DFT results

trigonal WMoS<sub>3</sub>Se in P3m1, trigonal, (0001) in-plane biaxial strain of +2%, no out-of-plane cell relaxation by optB88-vdW -> calculated minimum direct energy gap 1.272 eV
HfTiN2 in C2/m by PET-MAD-S 1.6 (machine-learned potential) -> heat of formation -1.9 eV/atom
rhombohedral Zn<sub>3</sub>TeO<sub>6</sub> in R3, rhombohedral by r2SCAN meta-GGA -> electron effective mass m* 0.26 m_0
CeCu3GaAl in P2/m by DFT (PBEsol) -> calculated band gap E<sub>g</sub> 0.0 eV
ScZrRu3Ni3 in P-4m2, at 2.5 GPa by DFT (PBEsol) -> volume 13 A^3/atom
monoclinic YScGa<sub>2</sub>N<sub>4</sub> in Cm, monoclinic, under an applied pressure of 6 GPa by HSE06 hybrid DFT -> calculated minimum direct energy gap 2.531 eV
trigonal Pb<sub>2</sub>GeSn in P3m1, trigonal by revTPSS -> calculated band gap E<sub>g</sub> 0.0 eV
LiPbSn in P63/mmc by MACE-MPA-0 (machine-learned potential) -> frequency of the lowest Γ-point optical mode (negative values denote imaginary frequencies) -25.51 cm-1
monoclinic W<sub>3</sub>MoSe<sub>4</sub>Te<sub>4</sub> in Pm, monoclinic, +2.4% [100] uniaxial strain by rev-vdW-DF2 -> maximum first-shell Se–neighbour separation r<sub>max</sub> 2.573 angstrom, mean transverse strain ε<sub>trans</sub> -0.492 %
ScGaSi2O7 in C2, at 15 GPa by B3LYP -> calculated minimum direct energy gap 6.867 eV
tetragonal K<sub>3</sub>BiNb<sub>2</sub>O<sub>9</sub> in P4mm, tetragonal by DFT (PBE) (remark: doubtful) -> mean density of states in a window of roughly ±0.4 eV centred on E<sub>F</sub> 0.146 states/eV per atom
α-MoCl3 in C2/m, -3.6% biaxial strain in the (001) plane, other dimensions held by HSE06@PBE -> calculated band gap E<sub>g</sub> 2.6 eV
wurtzite AlN in P63mc by LAK -> calculated minimum direct energy gap 5.359 eV; vs measured: band gap 5.9 eV (wurtzite, 300 K)
YScAl2N4 in Pmm2, -2% biaxial strain in the (001) plane by DFT (PBE) -> maximum first-shell N–neighbour separation r<sub>max</sub> 2.356 angstrom, strain along the (001) plane normal 0.938 %
orthorhombic Mg<sub>2</sub>ZnHgSTe<sub>3</sub> in Pmm2, orthorhombic, (001) in-plane biaxial strain of +1%, no out-of-plane cell relaxation by DFT (PBEsol) -> harmonic average of the effective mass of holes over crystal directions 0.519 m_0, strain energy E<sub>s</sub> 1.600 meV/atom, average in-plane normal stress (+ tensile, − compressive) 0.907 GPa
tetragonal Zn<sub>4</sub>Bi<sub>2</sub>S in P4/mmm, tetragonal by DFT (PBE) -> ρ 6.665 g/cc, mean NN distance 2.783 angstrom, unit cell dimension a 5.651 angstrom, cell length c 5.552 angstrom, average of the 6 shortest interatomic distances from the Bi site 2.809 angstrom
orthorhombic Ge<sub>3</sub>Si<sub>7</sub> in Imm2, orthorhombic, +3% isotropic strain within the (001) plane by PET-OMAD-S (machine-learned potential) -> volume 21 A^3/atom
orthorhombic ScTaO<sub>4</sub> in Cmc2<sub>1</sub>, orthorhombic, +1.5% [010] uniaxial strain by r2SCAN meta-GGA -> volume 13 A^3/atom
WS2, sheet, +0.5% uniaxial strain in its plane, at right angles to a shortest lattice vector by DFT (PBEsol) -> strain energy E<sub>s</sub> 0.291 meV/atom, uniaxial stress (tension positive) 0.732 N/m
ZnMnTe2 in P-3m1 by DFT-LDA (remark: not the ground state) -> mean density of states in a window of roughly ±0.2 eV centred on E<sub>F</sub> 0.467 states/eV per atom, Fermi-surface average of v<sub>F</sub> 4.278 10⁵ m/s, spin polarization ratio near the Fermi energy 2.47 %, max. atomic spin moment m<sub>s</sub> 4.420 μ_B
cubic LaAlO3 in Pm-3m by SCAN (remark: doubtful) -> harmonic average of the effective mass of holes over crystal directions 0.915 m_0
antifluorite K2Se in Fm-3m, +3% biaxial strain in the (001) plane by PBEsol+SOC -> electron effective mass m* 0.32 m_0
WSSe, sheet, -0.75% biaxial strain in its plane by HSE06 hybrid DFT -> calculated minimum direct energy gap 2.466 eV
rhombohedral V<sub>2</sub>Ag<sub>4</sub>GaSi in R-3m, rhombohedral by SevenNet-l3i5 (machine-learned potential) -> volume 16 A^3/atom
rock salt ZrN in Fm-3m, cubic by DFT (PBEsol) -> heat of formation -2.0 eV/atom; vs measured: formation enthalpy -372 kJ/mol (298 K)
monoclinic SnPbSi<sub>4</sub>Ge<sub>6</sub> in Pm, monoclinic, -4.5% isotropic strain within the (010) plane by r2SCAN meta-GGA -> mean density of states in a window of roughly ±0.4 eV centred on E<sub>F</sub> 0.054 states/eV per atom, strain energy E<sub>s</sub> 52.36 meV/atom, average in-plane normal stress (+ tensile, − compressive) -7.595 GPa
GeInSbTe4 in R3m, on the lattice of GeBiSbTe4 by rev-vdW-DF2 (remark: doubtful) -> mean density of states in a window of roughly ±0.2 eV centred on E<sub>F</sub> 0.646 states/eV per atom
tetragonal KNaTa<sub>2</sub>O<sub>6</sub> in P4/mmm, tetragonal, -1.2% isotropic strain within the (110) plane by DFT (PBE) -> unit cell dimension a 3.997 angstrom, cell length c 7.910 angstrom, ρ 6.832 g/cc, mean NN distance 2.145 angstrom, shortest center-to-vertex distance in the O coordination polyhedron 1.959 angstrom, maximum first-shell O–neighbour separation r<sub>max</sub> 1.999 angstrom
trigonal Mg<sub>5</sub>ZnTe<sub>6</sub> in P31m, trigonal, in the ZnCd<sub>5</sub>Te<sub>6</sub> lattice by DFT (PBE) -> electron effective mass m* 0.16 m_0
orthorhombic PbPd<sub>3</sub>Se<sub>4</sub> in Pmmm, orthorhombic by MACE-MPA-0 (machine-learned potential) -> frequency of the lowest Γ-point optical mode (negative values denote imaginary frequencies) -39.83 cm-1
orthorhombic Ag<sub>5</sub>CuSn<sub>2</sub> in Pmm2, orthorhombic, +1.5% [100] uniaxial strain by DFT (PBE) -> mean density of states in a window of roughly ±0.2 eV centred on E<sub>F</sub> 0.294 states/eV per atom, strain energy E<sub>s</sub> 0.764 meV/atom, applied uniaxial stress (σ > 0 for tension) 0.841 GPa
defect chalcopyrite CdAl<sub>2</sub>S<sub>4</sub> by SCAN -> calculated minimum direct energy gap 3.412 eV; vs measured: band gap 4.2 eV (tetragonal, approximate)